In the lab, CuO3Si (orthorhombic, CuGeO3 type, Pmma) shows a = 8.774, b = 2.833, c = 4.636 Å (powder, standard setting, X-ray diffraction, on the paper's own axes). With r²SCAN+D3(BJ), we obtain for orthorhombic CuO3Si (Pmma, No. 51) ([010] axis strained uniaxially by -3%) (remark: not the ground state) a lattice constant a of 8.579 Å, a lattice constant b of 2.744 Å, a lattice constant c of 4.702 Å, a density of 4.190 g/cm³, a mean distance to the nearest neighbour of 1.677 Å and a shortest distance from Si to its first shell of neighbours of 1.613 Å.

In the lab, unstrained Bi2O5Se (Aem2) shows a volume of 15.91 Å³/atom (293 K, diffraction). With PET-OMat-S+D3(BJ) (machine-learned potential), we obtain for α-Bi2O5Se (+1.6% (100) biaxial strain) a volume of 16.4 Å³/atom.